SevenNet-0 (machine-learned potential) gives Co3Pt4Cu5 (space group P3m1) (on the lattice of Co3Ag4Cu5) a shear modulus (Hill average) of 35.59 GPa, a Young's modulus (Hill average) of 98.31 GPa, an elastic constant C11 of 232.4 GPa, an elastic constant C12 of 134.5 GPa, an elastic constant C13 of 81.84 GPa and an elastic constant C33 of 198.3 GPa.
GGA-PBEsol gives BAlN2 (space group Pca2_1) (+1.5% isotropic strain within the (001) plane) a hole mass (harmonic mean over directions) of 0.670 m_e, an energy relative to the unstrained cell of 6.135 meV/atom and a mean in-plane stress, positive in tension of 8.397 GPa.
MACE-MPA-0 (machine-learned potential) predicts that Co3Pd2 (space group P4/mmm) has an elastic constant C44 of 120.0 GPa, a Poisson's ratio (Hill average) of 0.293, a longitudinal speed of sound in a polycrystal of 5.391 km/s, a transverse speed of sound in a polycrystal of 2.919 km/s and an elastic Debye temperature of 413.1 K.
MACE-MPA-0 (machine-learned potential) gives NiCo4WSi9 (space group R3m) a lowest optical phonon at the zone centre (negative if imaginary) of 60.45 cm⁻¹.
SevenNet-l3i5+D3(BJ) (machine-learned potential) gives Y4N2STeSe (space group P-1) (P-1 order with 80% unlike pairs) a volume of 21.9 Å³/atom.
HSE06 hybrid DFT predicts that ZnSb2O6 (zinc antimonate) (space group C2/m) has a lattice constant a of 9.920 Å, a lattice constant b of 3.823 Å, a lattice constant c of 6.585 Å, a density of 6.077 g/cm³, a mean distance to the nearest neighbour of 1.934 Å and a β of the conventional cell of 117.6 °. Measurements on ZnSb2O6 (tetragonal, C4 type, P42/mnm) find a density of 6.75 g/cm³.
r2SCAN meta-GGA predicts that Ag2BaSiO3Se (space group Cmm2) (-1% isotropic strain within the (100) plane) has an energy relative to the unstrained cell of 1.001 meV/atom and a mean in-plane stress, positive in tension of -0.906 GPa.
vdW-DF-cx gives 3R-molybdenum(IV) selenide (space group R3m) (ε = +2% along [0001], all other strain components zero) a theoretical band gap of 1.07 eV. Experiment gives MoSe2 (3-layer polytype, R3m) an optical gap of 1.4 eV (nanostructure, 2 layers, 4 K, photoluminescence).
HISS+SOC predicts that Y4Pt3Ga (space group Pmm2) (-2% biaxial strain in the (001) plane) has a theoretical band gap of 0.00 eV.
MACE-MPA-0 (machine-learned potential) gives NiZr2SbP (space group P6_3/mmc) (+1.2% isotropic strain within the (0001) plane) a volume of 18.6 Å³/atom.
r2SCAN meta-GGA predicts that W2LaSiGeC (space group P4mm) has an elastic constant C33 of 285.8 GPa, an elastic constant C44 of 94.30 GPa, a Poisson's ratio (Hill average) of 0.234, a longitudinal speed of sound in a polycrystal of 5.702 km/s, a transverse speed of sound in a polycrystal of 3.359 km/s and an elastic Debye temperature of 433.8 K.
revTPSS predicts that C24H14N2O2Te2 (space group P21/c) has a theoretical smallest direct gap of 0.999 eV.
r2SCAN meta-GGA predicts that AlTe (space group Fm-3m) has a bulk modulus of 58 GPa.
BEEF-vdW predicts that RuLaLi2O6 (space group Fm-3m) has a density of states within about 0.2 eV of the Fermi level of 0.450 states/eV per atom.
DFT-LDA predicts that C4H6N6S3 (space group C2/c) has a hole mass (harmonic mean over directions) of 2.147 m_e.
GGA-PBEsol gives SrCaNI (space group P-3m1) (P3m1 order with 50% unlike pairs) an energy relative to the P63mc order of 0.388 meV/atom.
PET-OMat-S (machine-learned potential) gives In4NSb3 (space group I222) (under 4 GPa pressure) a volume of 23.4 Å³/atom.
TASK gives CdPdCs2Br6 (space group I4/mmm) a mean electron mass of 1.33 m_e.
TASK gives Ca3SiO5 (C3S) (space group I4/mcm) a theoretical smallest direct gap of 5.853 eV.
r2SCAN meta-GGA predicts that marcasite-type nickel diselenide has a density of states within about 0.2 eV of the Fermi level of 0.595 states/eV per atom.
GGA-PBEsol predicts that Pt4LaSi (space group Cmmm) has a density of states within about 0.2 eV of the Fermi level of 0.445 states/eV per atom.
SevenNet-0 (machine-learned potential) gives Pt4ZrHfLi2La2 (space group C222) (remark: without LO-TO splitting) a top optical phonon of 372 cm-1.
r2SCAN+rVV10 predicts that Ti5Co6Mo (space group Cmmm) has a volume of 13.2 Å³/atom.
MACE-MPA-0 (machine-learned potential) predicts that PdCu2Al3 (space group P4/mmm) has a volume of 13.6 Å³/atom.